crystal, space group, system, experiment, functional, remark, result
SrIn2Te2Se2, Cccm, -, -, r2SCAN+rVV10, -, magnetic moment per atom 0.0 μB/atom
orthorhombic K2WSe4, Pnma, -, -, r2SCAN+rVV10, -, calculated minimum direct band gap 1.37 eV
W5N6, P63/mcm, interstitial Li, -, r²SCAN, -, binding energy for single-Li insertion 1.05 eV; single-Li insertion potential 1.05 V; relaxation volume Ω_rel of an interstitial lithium atom 2.1 Å^3; difference in total cell magnetic moment (with minus without one interstitial Li atom) 0.00 μ_B
Sn7MoO16, P-1, -, -, r2SCANh, -, formation energy -1.8 eV per atom
rhombohedral AgSn2P (10-17) surface, R-3m, -, -, r²SCAN, -, surface energy σ 0.5 J/m²
monoclinic KNa2GdBr6, P21, -, -, r²SCAN, -, cell volume per atom 32 Å^3/atom
Ta32Ge32C, R3, no spin, -, r²SCAN, -, cell volume per atom 17 Å^3/atom
trigonal Pt2Cu, P-3m1, -, -, r²SCAN, -, compression modulus 235 GPa
C40 TiSi2, -, -, -, r²SCAN, -, magnetic moment per atom 0.0 μB/atom
monoclinic GeW7Si16O48, C2, -, -, r2SCAN+U, the magnetic order is undecided, magnetic moment per atom 0.2 μB/atom
triclinic Hf14ZrMoO32, P1, -, -, r²SCAN, -, density 9.62 g/cc; signed distance to the hull of all other phases (positive above) 15 meV per atom; cohesive energy of the solid 7.66 eV per atom
zinc-blende CuO, -, -, CuO (C2/c): volume 10.13 Å³/atom (diffraction), r²SCAN, -, cell volume per atom 11 Å^3/atom